Calculated properties

| Compound | Space group | Case | measured | Theory | Cell volume per atom [Å³ per atom] |
|---|---|---|---|---|---|
| Ru4AuGa5 | P4/mmm | - | - | SG4 | 14 |
| Cd6InSb | I4/mmm | - | - | HISS | 24 |
| Mg2SnO4 | Cmc21 | - | - | DFT-PBEsol | 11 |
| L12 TiPd3 | - | uniaxial [111] strain of -1.2% | unstrained TiPd3 (Pm-3m): volume 13.94 Å³/atom (diffraction) | rSCAN | 15 |
| CuNi2In | I-4m2, No. 119 | - | - | DFT-r2SCAN | 13 |
| WPt4 | I4/m | +2.4% biaxial strain in the (110) plane | - | DFT-PBEsol | 15 |
| Ca5BiPO2 | Cm | - | - | DFT-r2SCAN | 23 |
| CdI2-type SiS2 | - | - | SiS2 (I-42d): volume 21.34 Å³/atom (diffraction) | HSE06+D3 | 18 |